Simulation summary

## tetragonal In₃Al₂P₅ [I4̄m2, no. 119]
r²SCAN+D4 results
hole conductivity effective mass (directional harmonic mean): 0.277 m0

## WO3 [Pm-3m]
HSE06@PBE results
calculated energy gap: 2.2 eV
experiment: WO3 (phase not stated): band gap = 2.8 eV (orthorhombic)

## trigonal InGa₃S₄ [P3m1, no. 156]
r²SCAN+D3(BJ) results
mean atomic volume: 23 Å³ per atom

## cubic In₃GaN₄ [P4̄3m, no. 215]
PBE0 results
calculated minimum direct band gap: 1.678 eV

## KYCu2O4 [Amm2]
TPSS results
remark: doubtful
magnetization M: 0.0 Bohr magnetons per atom

## B4N3P [Pmm2]
PBE+D3(BJ) results
effective mass of electrons: 0.59 m0

## CsKH6HfO6 [R3]
PBE results
remark: doubtful: it relaxed to a cell whose proportions differ from the given one's by over 8%
effective mass of electrons: 0.46 m0

## monoclinic ScCu₄In₃O₈ [C2/m, no. 12], (001) biaxial strain, ε = -0.8%
PBE results
longest Sc–neighbour distance in the first coordination sphere: 2.145 Å
ε⊥ (normal to the (001) plane): 0.872 %

## Bi-II
MACE-MPA-0 (machine-learned potential) results
remark: doubtful
mean atomic volume: 34 Å³ per atom
experiment: Bi (R-3m): volume = 35.38 Å³/atom (diffraction)

## rhombohedral AuAgCd₆ [R3̄m, no. 166]
PET-OMat-S (machine-learned potential) results
formation energy from the elements: 0.0 eV atom⁻¹

## La2CoSnO6 [P4/mmm], at 6 GPa
PET-OMat-S (machine-learned potential) results
mean atomic volume: 13 Å³ per atom

## tetragonal LaIn₂SiGe [I4mm, no. 107]
SevenNet-0 (machine-learned potential) results
bulk elastic modulus: 55 GPa

## 2H-WSe2 [P63/mmc], -0.5% biaxial strain in the (0001) plane
LDA results
mean atomic volume: 19 Å³ per atom
experiment: unstrained WSe2 (P63/mmc): volume = 20.26 Å³/atom (diffraction)

## monoclinic Ti₂V₂S₇Se [Pm, no. 6]
r²SCAN+rVV10 results
magnetization M: 0.2 Bohr magnetons per atom

## orthorhombic PtCu₂Al₃ [Fmm2, no. 42], external pressure of 4.5 GPa
EAM (force field) results
mean atomic volume: 14 Å³ per atom

## YAlN2 [P4/mmm]
SCAN results
elastic constant C13: 104.9 GPa
elastic constant C33: 354.7 GPa
elastic constant C44: 157.8 GPa

## BaPt5 [P6/mmm], -1% biaxial strain in the (0001) plane
r2SCAN results
a-axis length: 5.527 Å
cell parameter along the c axis: 4.349 Å
density ρ: 16.06 g/cm³
avg. NN distance rNN: 2.779 Å
min. Pt–1NN distance: 2.697 Å
longest Pt–neighbour distance in the first coordination sphere: 2.764 Å
experiment: unstrained BaPt5 (CaCu5 type, P6/mmm): density = 16.21 g/cm³ (X-ray density, X-ray powder diffraction); unstrained BaPt5 (P6/mmm): a = 5.51, c = 4.34 Å (quoted from Pearson's handbooks)

## monoclinic KInP₂S₇ [C2, no. 5], (001) biaxial strain, ε = -1.5%
HSE06@PBE results
calculated energy gap: 3.1 eV

## ScGa3Al2N6 [P3m1]
PBEsol results
mean atomic volume: 12 Å³ per atom

## monoclinic RuNi₃Ge₂Si₂ [Pm, no. 6]
PBEsol results
formation energy from the elements: -0.5 eV atom⁻¹

## 2H-SnS2 [P-3m1], +3% biaxial strain in the (0001) plane
PBE+D3(BJ) results
strain energy: 17.11 meV atom⁻¹
mean biaxial stress (tension positive): 3.895 GPa

## MoPtNi [Imm2]
PBEsol results
longest Pt–neighbour distance in the first coordination sphere: 2.696 Å

## trigonal GeSi₃ [P3m1, no. 156], (0001) biaxial strain, ε = +2.4%
PBEsol results
ε⊥ (normal to the (0001) plane): -0.729 %

## TiNiCuZn [P4mm]
MACE-MPA-0 (machine-learned potential) results
mean atomic volume: 13 Å³ per atom

## orthorhombic CsLi₂FeO₃ [Pmmn, no. 59]
PBE+U results
formation energy from the elements: -1.7 eV atom⁻¹

## wurtzite GaAs [P63mc]
CHGNet 0.3.0 (machine-learned potential) results
elastic constant C11: 25.78 GPa
elastic constant C12: 25.69 GPa
elastic constant C13: 32.23 GPa
elastic constant C33: 46.07 GPa
elastic constant C44: -2.88 GPa

## rhombohedral Al₂AsSb [R3m, no. 160], -2% [112̄0] uniaxial strain
r2SCAN results
strain energy: 3.328 meV atom⁻¹
axial stress under uniaxial loading (tensile positive): -2.051 GPa

## t-HfO₂, +1% strain along [001], no Poisson relaxation
PET-OMat-S (machine-learned potential) results
strain energy: 0.947 meV atom⁻¹
axial stress under uniaxial loading (tensile positive): 2.598 GPa

## orthorhombic Ga₄P₃As [Pmm2, no. 25]
GFN1-xTB (tight binding) results
mean atomic volume: 23 Å³ per atom

## cubic KCdF₃ [Pm3̄m, no. 221], with the lattice vectors of KMnF₃
PBEsol results
bulk elastic modulus: 126 GPa

## AlSb [Cmcm], -1.5% uniaxial strain along [010]
PET-OMat-S (machine-learned potential) results
remark: without LO-TO splitting
highest-frequency Γ mode without LO–TO splitting: 236 1/cm
experiment: unstrained AlSb (F-43m): highest zone-centre phonon = 319 cm⁻¹ (infrared reststrahlen reflectivity)

## 2H-WTe₂ [P6₃/mmc, no. 194]
LDA results
bulk elastic modulus: 54 GPa